Computed values

Crystal & Symmetry & Case & lab value & Theory & Remark & Result \\
\hline
triclinic C₃H₄LiN₇O & P1̄ & at a temperature of 300 K & - & r2SCAN+rVV10 & - & lattice thermal conductivity 3.7 W/(m K); isotopically pure lattice thermal conductivity 3.7 W/(m K); lattice thermal conductivity in 100 nm grains 3.0 W/(m K); heat capacity weighted anharmonic linewidth percent of frequency 1.8 \\
trigonal BaGaSnH & P3m1 & at a temperature of 600 K & - & r2SCAN & - & lattice thermal conductivity (a) 3.5 W/(m K); lattice thermal conductivity (b) 3.5 W/(m K) \\
pilsenite (Bi₄Te₃) & - & at a temperature of 300 K & - & r2SCAN+rVV10 & metallic, and in good metals electrons carry most of the heat; the lattice part leaves out scattering by electrons, so may be too high & lattice thermal conductivity (c) 0.83 W/(m K) \\
rhombohedral KSn₄(PO₄)₃ & R3c & at a temperature of 300 K & - & r2SCAN & - & lattice thermal conductivity (a) 0.96 W/(m K); lattice thermal conductivity (b) 0.96 W/(m K); lattice thermal conductivity (c) 1.1 W/(m K) \\
rhombohedral Na₂Mg(CO₃)₂ & R3̄ & at a temperature of 300 K & - & r2SCAN & - & lattice thermal conductivity (a) 4.0 W/(m K); lattice thermal conductivity (b) 4.0 W/(m K); lattice thermal conductivity (c) 3.1 W/(m K) \\
triclinic Tb₂Co(SO₄)₂(TeO₃)₂ & P1̄ & at a temperature of 300 K & - & r2SCAN+U & - & lattice thermal conductivity (a) 2.8 W/(m K); lattice thermal conductivity (b) 2.0 W/(m K); lattice thermal conductivity (c) 2.0 W/(m K) \\
MnMoTeO6 & P21212 & at 300 K & - & r2SCAN+U+rVV10 & - & lattice thermal conductivity 2.3 W/(m K); isotopically pure lattice thermal conductivity 2.3 W/(m K); lattice thermal conductivity in 100 nm grains 1.9 W/(m K); lattice thermal diffusivity 0.95 mm²/s; isochoric heat capacity 2.39 MJ/(m³ K); heat capacity weighted anharmonic linewidth percent of frequency 3.5 \\
rhombohedral MnTi(SO₄)₃ & R3c & at a temperature of 300 K & - & r2SCAN+U & - & lattice thermal conductivity (a) 1.6 W/(m K); lattice thermal conductivity (b) 1.6 W/(m K); lattice thermal conductivity (c) 2.8 W/(m K) \\
Ca4HoO(BO3)3 & Cm & at 300 K & - & r2SCAN & - & lattice thermal conductivity (b) 1.6 W/(m K); lattice thermal conductivity (c) 2.3 W/(m K) \\
o-diphosphorus pentoxide & - & at a temperature of 600 K & - & r2SCAN & - & lattice thermal conductivity (a) 3.8 W/(m K); lattice thermal conductivity (b) 2.8 W/(m K); lattice thermal conductivity (c) 1.8 W/(m K) \\
MoO(SO4) & P-1 & at 300 K & - & r2SCAN+U & - & lattice thermal conductivity 6.5 W/(m K); isotopically pure lattice thermal conductivity 6.5 W/(m K); lattice thermal conductivity in 100 nm grains 4.1 W/(m K); lattice thermal diffusivity 3.0 mm²/s; heat capacity weighted anharmonic linewidth percent of frequency 2.7 \\
hexagonal Cs₃B₆H₁₂S₄Br & P6₃mc & at a temperature of 300 K & - & r2SCAN & - & lattice thermal conductivity (a) 0.33 W/(m K); lattice thermal conductivity (b) 0.33 W/(m K); lattice thermal conductivity (c) 0.46 W/(m K) \\
triclinic Ca(PF₆)F & P1̄ & at a temperature of 300 K & - & r2SCAN & - & lattice thermal conductivity 1.8 W/(m K); isotopically pure lattice thermal conductivity 1.8 W/(m K); lattice thermal conductivity in 100 nm grains 1.6 W/(m K); lattice thermal diffusivity 0.70 mm²/s; heat capacity weighted anharmonic linewidth percent of frequency 2.8 \\
monoclinic cadmium disulfate (CdS₂O₇) & P2₁/c & at a temperature of 300 K & - & r2SCAN & - & lattice thermal conductivity (a) 1.2 W/(m K); lattice thermal conductivity (c) 0.98 W/(m K) \\
rhombohedral potassium metaborate (KBO₂) & R3̄c & at a temperature of 300 K & - & r2SCAN & - & lattice thermal conductivity 1.2 W/(m K); lattice thermal conductivity in 100 nm grains 1.1 W/(m K); lattice thermal diffusivity 0.63 mm²/s; heat capacity weighted anharmonic linewidth percent of frequency 3.0 \\
monoclinic CaNiP₄O₁₂ & C2/c & at a temperature of 300 K & - & r2SCAN+U & - & lattice thermal conductivity (a) 2.1 W/(m K); lattice thermal conductivity (b) 2.6 W/(m K); lattice thermal conductivity (c) 2.1 W/(m K) \\
AgRu2(P2O7)2 & P-1 & at 300 K & - & r2SCAN & - & lattice thermal conductivity 1.8 W/(m K); isotopically pure lattice thermal conductivity 1.8 W/(m K); lattice thermal diffusivity 0.83 mm²/s; heat capacity weighted anharmonic linewidth percent of frequency 5.0 \\
monoclinic SnO(SO₄) & C2/c & at a temperature of 300 K & - & r2SCAN & - & lattice thermal conductivity (a) 3.1 W/(m K); lattice thermal conductivity (b) 2.0 W/(m K); lattice thermal conductivity (c) 4.5 W/(m K) \\
moganite-type AlPO4 & P2/c & at 300 K & - & r2SCAN & - & lattice thermal conductivity 4.9 W/(m K); isotopically pure lattice thermal conductivity 4.9 W/(m K); lattice thermal conductivity in 100 nm grains 3.7 W/(m K); lattice thermal diffusivity 2.5 mm²/s; heat capacity weighted anharmonic linewidth percent of frequency 1.6 \\
Na3B3O5(OH)2 & Pnma & at 300 K & - & r2SCAN & - & lattice thermal conductivity 2.2 W/(m K); isotopically pure lattice thermal conductivity 2.2 W/(m K); lattice thermal conductivity in 100 nm grains 1.9 W/(m K); lattice thermal diffusivity 0.93 mm²/s; heat capacity weighted anharmonic linewidth percent of frequency 2.9 \\
monoclinic Ba₂(CN₂)Cl₂ & C2/m & at a temperature of 300 K & - & r2SCAN+rVV10 & - & lattice thermal conductivity 3.7 W/(m K); isotopically pure lattice thermal conductivity 3.7 W/(m K); lattice thermal conductivity in 100 nm grains 2.6 W/(m K); lattice thermal diffusivity 2.6 mm²/s; heat capacity weighted anharmonic linewidth percent of frequency 2.1 \\
rhombohedral Ti₃W(PO₄)₆ & R3 & at a temperature of 300 K & - & r2SCAN & - & lattice thermal conductivity 1.6 W/(m K); isotopically pure lattice thermal conductivity 1.6 W/(m K); lattice thermal conductivity in 100 nm grains 1.5 W/(m K); lattice thermal diffusivity 0.80 mm²/s; heat capacity weighted anharmonic linewidth percent of frequency 3.0 \\
orthorhombic Na₂BO₂(OH) & Pnma & at a temperature of 300 K & - & r2SCAN & - & lattice thermal conductivity (a) 3.0 W/(m K); lattice thermal conductivity (b) 3.6 W/(m K); lattice thermal conductivity (c) 1.5 W/(m K) \\
witherite (BaCO3) & Pnma & at 300 K & thermal conductivity 2.3 W/(m K) (polycrystal, 99% dense, 308 K, steady state) & r2SCAN & - & lattice thermal conductivity 2.9 W/(m K); isotopically pure lattice thermal conductivity 2.9 W/(m K); lattice thermal conductivity in 100 nm grains 2.3 W/(m K); lattice thermal diffusivity 1.6 mm²/s; heat capacity weighted anharmonic linewidth percent of frequency 2.1 \\
Fe2SiO4 & R-3 & at 300 K & Fe2SiO4 (Pnma): thermal conductivity 3 W/(m K) (polycrystal, 94% dense, 295 K, quoted from Takeda et al.); Fe2SiO4 (fayalite, Pnma): thermal conductivity 3 W/(m K) (293 K) & r2SCAN+U & - & lattice thermal conductivity (a) 9.5 W/(m K); lattice thermal conductivity (b) 9.5 W/(m K); lattice thermal conductivity (c) 9.8 W/(m K) \\
Ti2O(PO4)2 & P-1 & at 600 K & - & r2SCAN & - & lattice thermal conductivity (a) 2.2 W/(m K); lattice thermal conductivity (b) 1.7 W/(m K); lattice thermal conductivity (c) 2.3 W/(m K) \\
trigonal barium dodecahydro-closo-dodecaborate (BaB₁₂H₁₂) & P31c & at a temperature of 600 K & - & r2SCAN & - & lattice thermal conductivity 0.83 W/(m K); isotopically pure lattice thermal conductivity 0.83 W/(m K); lattice thermal conductivity in 100 nm grains 0.74 W/(m K); lattice thermal diffusivity 0.33 mm²/s; heat capacity weighted anharmonic linewidth percent of frequency 2.1 \\
orthorhombic Ba₂BN₂F & Pnma & at a temperature of 300 K & - & r2SCAN & - & lattice thermal conductivity (a) 1.8 W/(m K); lattice thermal conductivity (b) 2.8 W/(m K); lattice thermal conductivity (c) 1.6 W/(m K) \\
Mn2(AsO4)(OH) & Pnnm & at 300 K & - & r2SCAN+U & - & lattice thermal conductivity (c) 2.4 W/(m K) \\
GaP3O9 & P21/c & at 600 K & - & r2SCAN & - & lattice thermal conductivity 1.6 W/(m K); isotopically pure lattice thermal conductivity 1.6 W/(m K); lattice thermal conductivity in 100 nm grains 1.5 W/(m K); lattice thermal diffusivity 0.68 mm²/s; heat capacity weighted anharmonic linewidth percent of frequency 3.3 \\
orthorhombic NaHgPO₄ & Cmcm & at a temperature of 300 K & - & r2SCAN & - & lattice thermal conductivity (a) 1.8 W/(m K); lattice thermal conductivity (c) 7.7 W/(m K) \\
SrB5O7F3 & Cmc21 & at 600 K & - & r2SCAN & - & lattice thermal conductivity (a) 2.1 W/(m K); lattice thermal conductivity (b) 0.95 W/(m K); lattice thermal conductivity (c) 2.1 W/(m K) \\